Calculated properties

InAlP2 in I-42d / BLYP / mean electronic relative permittivity 9.672 / long-wavelength refractive index (mean over directions) 3.110; vs experimental value: InAlP2 (alloy, F-43m): refractive index 2.9251 (film, at 1735.21 nm, spectroscopic ellipsometry at 1.735 µm)